Relaxed structures from a DFT study of interstitial Pt in GeTe (R3m)

They can include metastable forms and reference structures, such as a clean host or a free molecule. Learned potentials proposed many of the starting structures, and made any amorphous part.

A periodic cell (Ge25PtTe25, charge +2), relaxed in r2SCAN+rVV10 with forces of up to 0.25 eV/Å left:
51
Lattice="0 0 -10.8076 10.4285 6.0209 -3.6025 0 -12.0418 -3.6025" pbc="T T T"
Ge 8.364 -4.795 -14.469
Te 0.126 -9.56 -12.952
Te 2.113 -5.955 -13.014
Te 6.357 -6.002 -13
Te 4.248 -2.425 -12.919
Te 8.454 -2.349 -12.883
Te 6.289 1.108 -12.929
Te 8.646 4.973 -12.7
Ge 4.058 -7.175 -11.018
Ge 2.014 -3.516 -10.962
Ge 6.332 -3.667 -10.92
Ge 8.342 -0.073 -10.894
Ge 4.187 -0.034 -10.922
Ge 6.294 3.613 -10.923
Ge 0.003 -7.242 -10.843
Ge 0.062 0.012 -10.787
Te 4.265 -4.82 -9.394
Te 8.481 -4.774 -9.376
Te 0.025 -4.693 -9.39
Te 6.339 -1.242 -9.412
Te 4.257 2.435 -9.441
Te 8.425 2.457 -9.395
Te 2.164 -8.346 -9.346
Te 2.23 -1.166 -9.346
Ge 8.373 4.815 -7.453
Ge 8.408 -2.553 -7.356
Ge 6.261 1.046 -7.415
Ge 0.035 -9.629 -7.308
Ge 5.874 -5.927 -7.311
Ge 0.045 -2.426 -7.263
Ge 2.008 -6.035 -7.216
Ge 4.172 -2.43 -7.244
Ge 2.137 1.21 -7.224
Te 6.255 3.588 -6.187
Te 6.393 -3.684 -5.786
Te 8.399 0.052 -5.789
Te 0.042 -7.18 -5.712
Te 4.12 -7.179 -5.725
Te 2.208 -3.576 -5.675
Te 4.3 -0.01 -5.746
Te 0.136 0.06 -5.683
Pt 7.375 4.238 -4.001
Ge 2.086 -8.432 -3.718
Ge 0.005 -4.757 -3.71
Ge 4.125 -4.812 -3.691
Ge 2.12 -1.203 -3.707
Ge 8.251 1.998 -3.709
Ge 6.223 -1.294 -3.614
Ge 4.183 2.392 -3.641
Te 0.122 -2.337 -2.174
Te 2.187 1.246 -2.155

A periodic cell (Ge25PtTe25), relaxed in r2SCAN+rVV10 with forces of up to 0.20 eV/Å left:
51
Lattice="0 0 -10.8076 10.4285 6.0209 -3.6025 0 -12.0418 -3.6025" pbc="T T T"
Ge 8.38 -4.821 -14.475
Ge 10.407 -1.212 -14.44
Ge 8.343 2.378 -14.405
Te 2.102 -6.024 -12.963
Te 0.021 -9.628 -12.898
Te 6.29 -6.021 -12.943
Te 4.199 -2.437 -12.936
Te 8.369 -2.416 -12.927
Te 6.287 1.191 -12.912
Te 8.383 4.826 -12.888
Ge 4.23 -6.926 -11.109
Ge 4.146 -0.14 -10.913
Ge 8.324 0.014 -10.862
Ge 6.294 3.627 -10.921
Ge 2.077 -10.822 -10.792
Ge 8.376 -7.193 -10.838
Ge 2.078 -3.617 -10.808
Ge 6.285 -3.606 -10.826
Ge 10.41 3.633 -10.838
Pt 4.381 -9.326 -10.64
Te 4.13 2.369 -9.63
Te 2.075 -8.405 -9.264
Te 0.048 -4.824 -9.292
Te 4.238 -4.758 -9.269
Te 8.393 -4.796 -9.308
Te 2.109 -1.216 -9.301
Te 6.28 -1.192 -9.329
Te 10.422 -1.183 -9.335
Te 8.352 2.41 -9.312
Te 10.402 5.996 -9.25
Ge 6.377 1.178 -7.353
Ge 0.016 -9.648 -7.256
Ge 4.156 -9.641 -7.241
Ge 2.046 -6.02 -7.229
Ge 6.245 -6.026 -7.216
Ge 4.145 -2.429 -7.226
Ge 8.33 -2.411 -7.185
Ge 10.399 1.222 -7.244
Te 4.183 -7.21 -5.71
Te 2.098 -3.603 -5.712
Te 6.28 -3.591 -5.683
Te 4.222 -0.015 -5.704
Te 8.427 0.01 -5.656
Te 6.426 3.673 -5.541
Ge 1.975 -8.403 -3.72
Ge 4.168 -4.831 -3.676
Ge 2.081 -1.202 -3.654
Ge 6.248 -1.241 -3.63
Te 0.05 -2.388 -2.115
Te 2.086 1.187 -2.103
Ge 0.005 -0.007 -0.039

A periodic cell (Ge25PtTe25, charge +1, net moment 1 μB), relaxed in r2SCAN+rVV10 with forces of up to 0.16 eV/Å left:
51
Lattice="0 0 -10.8076 10.4285 6.0209 -3.6025 0 -12.0418 -3.6025" pbc="T T T"
Ge 8.377 -4.804 -14.475
Ge 10.418 -1.219 -14.433
Ge 8.332 2.357 -14.387
Te 2.118 -6.025 -12.963
Te 0.031 -9.632 -12.917
Te 6.303 -6.014 -12.948
Te 4.195 -2.447 -12.927
Te 8.364 -2.4 -12.942
Te 6.282 1.185 -12.897
Te 8.387 4.824 -12.902
Ge 4.255 -6.89 -11.155
Ge 8.377 -7.193 -10.852
Ge 4.154 -0.139 -10.92
Ge 8.315 0.02 -10.858
Ge 6.296 3.63 -10.927
Ge 2.063 -3.617 -10.808
Ge 6.271 -3.59 -10.818
Ge 10.426 -3.629 -10.837
Ge 10.425 3.634 -10.821
Pt 4.356 -9.287 -10.68
Te 4.131 2.374 -9.647
Te 0.051 -4.834 -9.287
Te 4.224 -4.764 -9.28
Te 8.384 -4.803 -9.305
Te 2.114 -1.214 -9.306
Te 6.269 -1.16 -9.321
Te 10.413 -1.184 -9.328
Te 8.344 2.41 -9.3
Te 2.086 -8.448 -9.24
Te 10.411 6.001 -9.242
Ge 6.413 1.215 -7.307
Ge 10.406 1.223 -7.252
Ge 4.147 -9.642 -7.238
Ge 2.041 -6.028 -7.22
Ge 6.239 -6.03 -7.217
Ge 4.139 -2.426 -7.211
Ge 8.344 -2.42 -7.192
Ge 2.084 1.2 -7.178
Te 4.185 -7.212 -5.705
Te 2.098 -3.615 -5.705
Te 6.295 -3.597 -5.686
Te 4.211 -0.01 -5.69
Te 8.45 -0.006 -5.653
Te 6.42 3.633 -5.548
Ge 1.986 -8.393 -3.741
Ge 4.176 -4.828 -3.68
Ge 2.076 -1.201 -3.658
Ge 6.22 -1.24 -3.618
Ge 10.419 6.002 -3.65
Te 0.045 -2.388 -2.13
Te 2.086 1.189 -2.121

A periodic cell (Ge25PtTe25), relaxed in r2SCAN+rVV10 with forces of up to 0.25 eV/Å left:
51
Lattice="0 0 -10.8076 10.4285 6.0209 -3.6025 0 -12.0418 -3.6025" pbc="T T T"
Ge 8.383 -4.769 -14.489
Te 2.094 -5.963 -12.995
Te 6.351 -5.993 -13.007
Te 4.243 -2.409 -12.951
Te 0.1 -9.582 -12.923
Te 8.451 -2.338 -12.91
Te 6.299 1.145 -12.917
Te 8.599 4.945 -12.641
Ge 4.071 -7.175 -11.01
Ge 0.029 -7.214 -10.857
Ge 6.292 -3.672 -10.914
Ge 2.027 -3.561 -10.921
Ge 8.335 -0.06 -10.905
Ge 4.189 -0.03 -10.902
Ge 6.311 3.624 -10.939
Ge 0.015 -0.015 -10.768
Te 2.162 -8.372 -9.375
Te 4.204 -4.809 -9.424
Te 8.441 -4.806 -9.388
Te 6.327 -1.256 -9.394
Te 4.238 2.427 -9.409
Te 8.431 2.448 -9.406
Te 0.087 -4.75 -9.299
Te 2.201 -1.179 -9.322
Ge 8.367 4.81 -7.481
Ge 6.268 1.056 -7.409
Ge 0.015 -9.644 -7.293
Ge 2.05 -6.024 -7.259
Ge 5.944 -5.883 -7.327
Ge 8.379 -2.517 -7.315
Ge 0.081 -2.425 -7.285
Ge 4.212 -2.419 -7.258
Ge 2.141 1.212 -7.283
Ge 10.411 1.237 -7.31
Te 6.258 3.589 -6.174
Te 4.279 0.004 -5.767
Te 8.382 -0.002 -5.822
Te 0.054 -7.188 -5.745
Te 4.156 -7.189 -5.711
Te 2.22 -3.586 -5.706
Te 6.375 -3.598 -5.694
Te 0.134 0.058 -5.729
Pt 7.396 4.251 -3.996
Ge 2.086 -8.431 -3.698
Ge 4.132 -4.825 -3.7
Ge 6.254 -1.268 -3.653
Ge 2.095 -1.215 -3.694
Ge 8.325 2.039 -3.725
Ge 4.201 2.406 -3.617
Te 0.076 -2.355 -2.183
Te 2.176 1.236 -2.147

A periodic cell (Ge50PtTe50), relaxed in r2SCAN+rVV10:
101
Lattice="10.4285 -6.0209 -7.205 0 12.0418 -7.205 10.4285 6.0209 7.205" pbc="T T T"
Ge 10.444 5.986 -14.318
Ge 10.406 3.506 -10.882
Ge 12.518 7.169 -10.817
Ge 8.318 7.262 -10.77
Te 16.656 9.584 -9.734
Te 8.323 2.448 -9.374
Te 6.24 6.053 -9.356
Te 14.603 6.053 -9.351
Te 10.418 -1.145 -9.342
Te 12.543 2.431 -9.29
Te 10.434 6.083 -9.344
Te 4.16 9.691 -9.346
Te 12.506 9.717 -9.342
Te 8.343 9.776 -9.27
Pt 17.709 10.251 -7.483
Ge 6.24 8.322 -7.263
Ge 10.435 8.352 -7.254
Ge 10.415 1.149 -7.245
Ge 8.357 4.733 -7.233
Ge 12.525 4.737 -7.246
Ge 14.625 8.408 -7.218
Ge 4.171 11.975 -7.246
Ge 8.324 11.959 -7.231
Ge 12.426 11.999 -7.207
Te 8.338 0.044 -5.768
Te 12.488 0.054 -5.771
Te 6.261 3.659 -5.766
Te 4.161 7.251 -5.769
Te 8.341 7.254 -5.775
Te 12.534 7.278 -5.779
Te 6.236 10.822 -5.795
Te 10.45 -3.526 -5.737
Te 14.573 3.636 -5.746
Te 10.441 3.657 -5.746
Te 16.637 7.178 -5.733
Te 2.131 10.897 -5.715
Te 10.394 10.885 -5.733
Te 14.486 10.924 -5.715
Te 18.974 11.038 -5.411
Ge 14.495 -1.186 -3.71
Ge 8.349 9.499 -3.652
Ge 16.692 9.559 -3.664
Ge 6.245 13.009 -3.739
Ge 6.26 -1.244 -3.594
Ge 10.411 -1.227 -3.59
Ge 16.723 2.333 -3.637
Ge 4.138 2.352 -3.615
Ge 8.312 2.362 -3.629
Ge 12.451 2.386 -3.649
Ge 6.251 5.942 -3.629
Ge 14.61 5.938 -3.637
Ge 18.76 5.949 -3.618
Ge 2.072 5.972 -3.606
Ge 10.428 5.962 -3.63
Ge 4.158 9.541 -3.588
Ge 12.499 9.566 -3.635
Ge 10.437 13.206 -3.637
Ge 14.585 13.181 -3.611
Te 18.794 1.247 -2.176
Te 14.572 1.276 -2.171
Te 8.342 4.867 -2.162
Te 12.505 4.864 -2.16
Te 14.595 8.466 -2.173
Te 8.328 12.031 -2.193
Te 10.441 15.705 -2.171
Te 2.075 1.261 -2.148
Te 6.237 1.275 -2.14
Te 10.402 1.295 -2.147
Te 4.166 4.87 -2.141
Te 16.682 4.854 -2.144
Te 6.272 8.443 -2.146
Te 10.425 8.465 -2.147
Te 12.496 12.096 -2.142
Ge 16.302 0.162 -0.091
Ge 4.13 7.172 -0.051
Ge 8.3 14.064 -0.08
Ge 18.78 3.533 -0.031
Ge 2.087 3.552 -0.05
Ge 6.251 3.578 -0.022
Ge 10.428 3.581 -0.031
Ge 14.596 3.592 0.013
Ge 8.343 7.168 -0.026
Ge 12.543 7.178 -0.03
Ge 16.688 7.158 -0.042
Ge 6.218 10.717 -0.014
Ge 10.438 10.749 -0.019
Ge 14.598 10.768 -0.038
Ge 12.511 14.396 -0.013
Te 4.165 2.47 1.439
Te 8.345 2.484 1.434
Te 6.257 6.09 1.441
Te 10.445 6.1 1.445
Te 12.514 9.681 1.447
Te 12.499 2.488 1.464
Te 16.686 2.485 1.497
Te 14.61 6.089 1.458
Te 8.343 9.673 1.452
Te 10.437 13.303 1.495
Ge 8.417 4.748 3.443
Ge 12.499 4.752 3.567
Ge 10.413 8.382 3.568

A periodic cell (Ge25PtTe25, charge +1, net moment 1 μB), relaxed in r2SCAN+rVV10 with forces of up to 0.23 eV/Å left:
51
Lattice="0 0 -10.8076 10.4285 6.0209 -3.6025 0 -12.0418 -3.6025" pbc="T T T"
Ge 8.377 -4.78 -14.48
Te 2.106 -5.959 -13.003
Te 6.356 -5.996 -13.005
Te 0.112 -9.572 -12.937
Te 4.246 -2.416 -12.936
Te 8.451 -2.343 -12.896
Te 6.291 1.129 -12.927
Te 8.622 4.958 -12.666
Ge 4.066 -7.175 -11.012
Ge 0.017 -7.231 -10.851
Ge 6.313 -3.669 -10.914
Ge 2.022 -3.539 -10.942
Ge 8.337 -0.067 -10.899
Ge 4.187 -0.031 -10.908
Ge 6.302 3.617 -10.928
Ge 0.036 -0.001 -10.776
Te 2.163 -8.361 -9.362
Te 4.229 -4.812 -9.412
Te 8.46 -4.794 -9.381
Te 6.334 -1.25 -9.4
Te 4.248 2.431 -9.424
Te 8.43 2.451 -9.403
Te 0.06 -4.727 -9.346
Te 2.214 -1.172 -9.336
Ge 8.372 4.813 -7.469
Ge 6.267 1.05 -7.411
Ge 0.024 -9.638 -7.298
Ge 5.91 -5.903 -7.316
Ge 8.392 -2.53 -7.336
Ge 0.066 -2.427 -7.275
Ge 4.191 -2.422 -7.254
Ge 2.136 1.211 -7.257
Ge 10.426 1.25 -7.31
Ge 2.028 -6.03 -7.237
Te 6.259 3.588 -6.182
Te 4.287 -0.002 -5.758
Te 8.394 0.021 -5.808
Te 0.047 -7.184 -5.73
Te 4.141 -7.186 -5.719
Te 2.215 -3.581 -5.692
Te 6.381 -3.634 -5.74
Te 0.134 0.057 -5.708
Pt 7.396 4.252 -4.005
Ge 2.084 -8.432 -3.703
Ge 4.129 -4.819 -3.694
Ge 2.107 -1.21 -3.697
Ge 8.288 2.02 -3.714
Ge 6.238 -1.279 -3.634
Ge 4.186 2.397 -3.632
Te 0.092 -2.347 -2.177
Te 2.181 1.239 -2.148

A periodic cell (Ge50PtTe50, charge +2), relaxed in r2SCAN+rVV10:
101
Lattice="10.4285 -6.0209 -7.205 0 12.0418 -7.205 10.4285 6.0209 7.205" pbc="T T T"
Ge 10.452 5.967 -14.323
Ge 10.427 3.49 -10.855
Ge 8.329 7.207 -10.804
Ge 12.503 7.153 -10.832
Te 16.654 9.597 -9.779
Te 10.412 -1.146 -9.366
Te 8.319 2.442 -9.384
Te 6.244 6.047 -9.368
Te 14.577 6.047 -9.357
Te 10.433 6.052 -9.352
Te 12.485 9.699 -9.359
Te 12.544 2.426 -9.282
Te 4.155 9.694 -9.33
Te 8.336 9.749 -9.288
Pt 17.673 10.312 -7.544
Ge 10.398 1.112 -7.257
Ge 6.222 8.305 -7.252
Ge 10.427 8.36 -7.257
Ge 14.578 8.387 -7.261
Ge 8.296 11.94 -7.255
Ge 8.337 4.702 -7.238
Ge 12.552 4.707 -7.238
Ge 4.147 11.984 -7.242
Ge 12.367 12.006 -7.235
Te 8.315 -0.006 -5.802
Te 12.469 0.038 -5.78
Te 6.253 3.642 -5.796
Te 4.123 7.248 -5.794
Te 8.354 7.25 -5.752
Te 12.539 7.28 -5.786
Te 6.229 10.817 -5.805
Te 10.43 -3.539 -5.742
Te 10.473 3.628 -5.719
Te 14.604 3.609 -5.732
Te 16.601 7.153 -5.744
Te 2.122 10.885 -5.722
Te 10.368 10.886 -5.742
Te 14.411 10.916 -5.699
Te 18.978 10.973 -5.433
Ge 14.475 -1.194 -3.714
Ge 8.271 2.339 -3.672
Ge 6.229 5.918 -3.669
Ge 8.31 9.445 -3.686
Ge 16.698 9.568 -3.683
Ge 6.218 13.018 -3.731
Ge 10.392 -1.252 -3.613
Ge 16.779 2.307 -3.62
Ge 4.107 2.356 -3.629
Ge 12.358 2.387 -3.647
Ge 10.371 5.926 -3.638
Ge 14.567 5.918 -3.628
Ge 18.741 5.946 -3.647
Ge 2.083 5.985 -3.593
Ge 4.145 9.536 -3.602
Ge 12.449 9.535 -3.63
Ge 10.434 13.24 -3.627
Ge 14.582 13.194 -3.609
Ge 6.246 -1.198 -3.544
Te 18.841 1.223 -2.195
Te 2.068 1.255 -2.157
Te 6.213 1.272 -2.163
Te 10.378 1.29 -2.154
Te 8.303 4.832 -2.181
Te 12.48 4.835 -2.159
Te 16.674 4.846 -2.165
Te 4.143 4.855 -2.169
Te 6.25 8.43 -2.168
Te 10.386 8.449 -2.154
Te 14.577 8.467 -2.199
Te 12.501 12.093 -2.155
Te 10.451 15.722 -2.195
Te 14.698 1.182 -2.086
Te 8.304 12.127 -2.136
Ge 18.799 3.5 -0.096
Ge 16.685 7.122 -0.085
Ge 12.534 7.199 -0.054
Ge 10.396 10.744 -0.063
Ge 14.573 10.771 -0.08
Ge 8.181 14.084 -0.058
Ge 12.51 14.414 -0.091
Ge 16.201 0.136 0.007
Ge 2.057 3.55 -0.048
Ge 6.243 3.584 0.014
Ge 10.405 3.569 -0.042
Ge 14.519 3.603 -0.039
Ge 4.12 7.149 -0.039
Ge 8.333 7.15 -0.042
Ge 6.219 10.682 -0.045
Te 16.637 2.441 1.392
Te 4.146 2.478 1.449
Te 8.337 2.47 1.43
Te 6.253 6.074 1.443
Te 10.436 6.094 1.429
Te 14.598 6.06 1.411
Te 8.33 9.655 1.436
Te 12.492 9.698 1.407
Te 10.343 13.336 1.379
Te 12.465 2.485 1.455
Ge 8.439 4.745 3.4
Ge 10.43 8.378 3.537
Ge 12.512 4.757 3.552

A periodic cell (Ge50PtTe50, charge +1, net moment 1 μB), relaxed in r2SCAN+rVV10:
101
Lattice="10.4285 -6.0209 -7.205 0 12.0418 -7.205 10.4285 6.0209 7.205" pbc="T T T"
Ge 10.449 5.979 -14.324
Ge 10.417 3.499 -10.875
Ge 8.324 7.239 -10.786
Ge 12.51 7.165 -10.829
Te 16.659 9.593 -9.766
Te 10.421 -1.144 -9.353
Te 8.321 2.449 -9.375
Te 14.593 6.049 -9.357
Te 6.242 6.05 -9.361
Te 12.497 9.708 -9.353
Te 12.542 2.428 -9.29
Te 10.431 6.067 -9.35
Te 4.162 9.695 -9.341
Te 8.344 9.764 -9.28
Pt 17.716 10.295 -7.535
Ge 10.409 1.137 -7.25
Ge 6.236 8.314 -7.26
Ge 10.434 8.357 -7.259
Ge 4.164 11.985 -7.25
Ge 8.357 4.724 -7.229
Ge 12.54 4.726 -7.241
Ge 14.607 8.404 -7.24
Ge 8.316 11.954 -7.245
Ge 12.4 12.008 -7.218
Te 8.329 0.024 -5.79
Te 12.481 0.048 -5.782
Te 6.262 3.654 -5.783
Te 4.145 7.254 -5.787
Te 8.35 7.256 -5.763
Te 12.543 7.28 -5.789
Te 6.237 10.821 -5.808
Te 10.441 -3.528 -5.742
Te 10.456 3.643 -5.735
Te 14.588 3.627 -5.741
Te 16.618 7.168 -5.736
Te 2.129 10.897 -5.724
Te 10.383 10.886 -5.744
Te 14.449 10.924 -5.704
Te 18.979 11.012 -5.423
Ge 14.486 -1.187 -3.713
Ge 8.301 2.357 -3.654
Ge 6.24 5.937 -3.651
Ge 8.334 9.485 -3.665
Ge 16.696 9.567 -3.669
Ge 6.236 13.013 -3.738
Ge 6.258 -1.217 -3.575
Ge 10.406 -1.237 -3.605
Ge 16.756 2.328 -3.63
Ge 4.127 2.356 -3.629
Ge 12.439 2.375 -3.627
Ge 10.41 5.945 -3.64
Ge 14.588 5.934 -3.631
Ge 2.085 5.982 -3.6
Ge 18.752 5.955 -3.63
Ge 4.152 9.541 -3.599
Ge 12.472 9.556 -3.638
Ge 10.434 13.223 -3.633
Ge 14.589 13.191 -3.612
Te 18.817 1.239 -2.191
Te 2.078 1.261 -2.155
Te 6.232 1.276 -2.158
Te 10.398 1.292 -2.152
Te 12.497 4.848 -2.155
Te 4.154 4.862 -2.153
Te 8.329 4.856 -2.172
Te 16.676 4.855 -2.151
Te 6.264 8.442 -2.155
Te 10.41 8.455 -2.151
Te 14.582 8.468 -2.184
Te 8.319 12.076 -2.162
Te 12.5 12.096 -2.152
Te 10.45 15.717 -2.186
Te 14.637 1.235 -2.128
Ge 18.787 3.518 -0.06
Ge 2.074 3.55 -0.05
Ge 16.687 7.148 -0.064
Ge 14.59 10.773 -0.06
Ge 8.237 14.078 -0.063
Ge 12.509 14.411 -0.053
Ge 16.257 0.148 -0.027
Ge 6.252 3.584 -0.006
Ge 10.421 3.575 -0.039
Ge 14.564 3.598 -0.005
Ge 4.124 7.168 -0.048
Ge 8.341 7.166 -0.034
Ge 12.545 7.189 -0.036
Ge 6.223 10.704 -0.024
Ge 10.426 10.747 -0.044
Te 4.156 2.477 1.44
Te 8.343 2.48 1.431
Te 6.254 6.086 1.438
Te 10.442 6.098 1.433
Te 14.607 6.079 1.431
Te 8.344 9.669 1.445
Te 12.508 9.688 1.425
Te 10.387 13.316 1.432
Te 12.483 2.49 1.459
Te 16.661 2.468 1.452
Ge 8.432 4.753 3.416
Ge 12.509 4.76 3.557
Ge 10.43 8.383 3.552

A periodic cell (Ge50PtTe50), relaxed in r2SCAN+rVV10:
101
Lattice="10.4285 -6.0209 -7.205 0 12.0418 -7.205 10.4285 6.0209 7.205" pbc="T T T"
Ge 10.441 6.027 -14.324
Ge 10.454 3.542 -10.836
Ge 12.505 7.221 -10.813
Ge 8.298 7.278 -10.832
Te 16.613 9.59 -9.753
Te 8.341 2.405 -9.367
Te 6.255 6.018 -9.365
Te 10.43 6.02 -9.378
Te 14.606 5.996 -9.357
Te 4.173 9.632 -9.352
Te 12.497 9.653 -9.355
Te 10.425 -1.2 -9.349
Te 12.57 2.375 -9.291
Te 8.34 9.703 -9.287
Pt 17.705 10.229 -7.527
Ge 10.391 1.208 -7.242
Ge 8.333 4.805 -7.232
Ge 12.506 4.813 -7.239
Ge 6.25 8.382 -7.241
Ge 10.424 8.411 -7.247
Ge 14.632 8.454 -7.211
Ge 8.321 12.002 -7.243
Te 8.336 -0.008 -5.772
Te 12.478 0.013 -5.786
Te 6.26 3.61 -5.772
Te 10.427 3.613 -5.762
Te 4.166 7.211 -5.774
Te 8.349 7.212 -5.766
Te 12.54 7.239 -5.79
Te 6.249 10.791 -5.787
Te 10.397 10.819 -5.757
Te 10.456 -3.576 -5.736
Te 14.576 3.591 -5.749
Te 16.649 7.128 -5.722
Te 2.13 10.836 -5.734
Te 14.49 10.859 -5.718
Te 18.975 10.956 -5.436
Ge 14.446 -1.121 -3.725
Ge 6.251 13.063 -3.725
Ge 6.257 -1.202 -3.592
Ge 10.396 -1.187 -3.588
Ge 4.148 2.402 -3.607
Ge 8.316 2.415 -3.628
Ge 12.442 2.438 -3.643
Ge 16.722 2.39 -3.631
Ge 2.08 6.026 -3.596
Ge 6.248 5.999 -3.625
Ge 10.423 6.013 -3.613
Ge 14.589 5.999 -3.618
Ge 18.754 6.003 -3.607
Ge 4.161 9.6 -3.591
Ge 8.333 9.555 -3.642
Ge 12.492 9.627 -3.617
Ge 16.709 9.644 -3.649
Ge 14.581 13.238 -3.605
Ge 10.436 13.267 -3.638
Te 2.081 1.204 -2.153
Te 10.407 1.236 -2.151
Te 14.569 1.218 -2.184
Te 18.792 1.2 -2.174
Te 4.178 4.814 -2.15
Te 8.348 4.819 -2.161
Te 6.272 8.398 -2.151
Te 14.608 8.431 -2.182
Te 8.341 12.001 -2.189
Te 10.438 15.661 -2.18
Te 6.253 1.223 -2.15
Te 12.503 4.814 -2.147
Te 16.681 4.8 -2.148
Te 10.42 8.418 -2.144
Te 12.502 12.038 -2.149
Ge 16.314 0.156 -0.078
Ge 8.294 14.06 -0.086
Ge 4.169 -0.008 -0.037
Ge 12.424 0.003 -0.004
Ge 2.08 3.61 -0.039
Ge 6.261 3.613 -0.017
Ge 10.425 3.621 -0.022
Ge 14.59 3.643 0.016
Ge 18.776 3.59 -0.019
Ge 4.136 7.222 -0.035
Ge 8.344 7.221 -0.023
Ge 12.536 7.241 -0.028
Ge 16.68 7.217 -0.028
Ge 6.215 10.767 -0.004
Ge 10.445 10.817 0.014
Ge 14.591 10.829 -0.03
Ge 12.503 14.458 -0.017
Te 4.176 2.408 1.425
Te 8.355 2.416 1.436
Te 6.268 6.027 1.435
Te 10.454 6.037 1.433
Te 12.534 9.633 1.45
Te 12.504 2.424 1.46
Te 16.694 2.431 1.5
Te 14.61 6.041 1.452
Te 8.348 9.62 1.457
Te 10.45 13.244 1.498
Ge 8.387 4.83 3.458
Ge 12.501 4.794 3.583
Ge 10.406 8.427 3.588

A periodic cell (Ge25PtTe25), relaxed in r2SCAN+rVV10 with forces of up to 0.27 eV/Å left:
51
Lattice="0 0 -10.8076 10.4285 6.0209 -3.6025 0 -12.0418 -3.6025" pbc="T T T"
Ge 8.296 -4.838 -14.48
Ge 10.39 -1.256 -14.471
Te 2.11 -5.993 -12.984
Te 6.249 -5.969 -12.97
Te 4.254 -2.377 -12.987
Te 0.093 -9.57 -12.867
Te 4.218 -9.584 -12.9
Te 8.397 -2.39 -12.947
Te 6.297 1.229 -12.929
Te 8.352 4.819 -12.908
Pt 1.434 -1.565 -11.46
Ge 8.171 -7.169 -10.993
Ge 4.148 -7.227 -10.871
Ge 2.018 -3.87 -10.894
Ge 10.404 -3.665 -10.924
Ge 6.183 -3.598 -10.883
Ge 8.294 -0.014 -10.866
Ge 6.217 3.578 -10.864
Ge 10.407 3.604 -10.939
Ge 2.059 -10.791 -10.846
Ge 4.068 -0.057 -10.776
Te 0.047 -12.013 -9.352
Te 6.274 -8.374 -9.358
Te 8.37 -4.805 -9.382
Te 2.148 -8.339 -9.297
Te -0.001 -4.802 -9.301
Te 4.258 -4.764 -9.271
Te 6.325 -1.186 -9.3
Te 8.363 2.424 -9.345
Te 2.25 -1.109 -8.98
Ge 10.396 1.027 -7.397
Ge 2.043 -6.054 -7.273
Ge 6.183 -6.028 -7.272
Ge 10.159 -5.918 -7.294
Ge 4.207 -2.453 -7.254
Ge 8.335 -2.424 -7.265
Ge 6.249 1.197 -7.292
Te 10.292 3.528 -6.075
Te 2.145 -10.786 -5.782
Te 0.038 -7.255 -5.768
Te 2.137 -3.583 -5.758
Te 8.397 -0.004 -5.755
Te 4.207 -7.184 -5.737
Te 6.362 -3.595 -5.701
Te 4.254 0.049 -5.697
Ge 2.072 -8.488 -3.674
Ge 4.115 -4.803 -3.714
Ge 2.035 -1.234 -3.716
Ge 6.242 -1.201 -3.709
Ge 4.168 2.384 -3.7
Ge 8.314 2.397 -3.633

A periodic cell (Ge25PtTe25, charge +1, net moment 1 μB), relaxed in r2SCAN+rVV10 with forces of up to 0.17 eV/Å left:
51
Lattice="0 0 -10.8076 10.4285 6.0209 -3.6025 0 -12.0418 -3.6025" pbc="T T T"
Ge 8.36 -4.808 -14.556
Te 6.195 -6.051 -13.284
Te 4.182 -2.414 -12.978
Te 8.365 -2.396 -12.969
Te 10.424 1.221 -12.966
Te 0.022 -9.615 -12.929
Te 4.177 -9.628 -12.941
Te 2.096 -6.004 -12.944
Te 10.412 -6.017 -12.926
Te 6.256 1.171 -12.949
Te 8.346 4.809 -12.925
Ge 6.322 -3.299 -11.153
Ge 6.212 3.471 -10.954
Ge 0.003 -7.225 -10.893
Ge 2.046 -3.626 -10.862
Ge 10.376 3.627 -10.89
Ge 2.041 -10.835 -10.838
Ge 4.119 -7.238 -10.835
Ge 4.122 -0.007 -10.845
Ge 8.323 0.023 -10.843
Pt 6.338 -5.715 -10.707
Te 2.038 -8.442 -9.257
Te 2.101 -1.2 -9.316
Te 6.281 -1.136 -9.298
Te 8.333 2.459 -9.348
Te 4.126 -4.818 -9.248
Te 8.447 -4.779 -9.214
Ge 0.007 -9.605 -7.3
Ge 4.127 -9.645 -7.274
Ge 2.053 -6.051 -7.261
Ge 6.202 -6.029 -7.271
Ge 6.194 1.179 -7.251
Ge 8.436 4.817 -7.311
Ge 4.103 -2.413 -7.244
Ge 8.293 -2.418 -7.238
Ge 10.395 1.191 -7.231
Te 2.1 -10.81 -5.754
Te 0.011 -7.214 -5.73
Te 4.15 -7.231 -5.748
Te 2.049 -3.583 -5.748
Te 6.247 -3.586 -5.725
Te 4.165 0.011 -5.729
Te 8.352 0.023 -5.716
Te 6.266 3.617 -5.72
Ge 4.04 -4.787 -3.767
Ge 2.042 -8.447 -3.688
Ge 2.035 -1.203 -3.674
Ge 6.22 -1.226 -3.7
Ge 8.284 2.364 -3.645
Ge 10.381 5.979 -3.617
Te 0.082 -2.41 -2.08
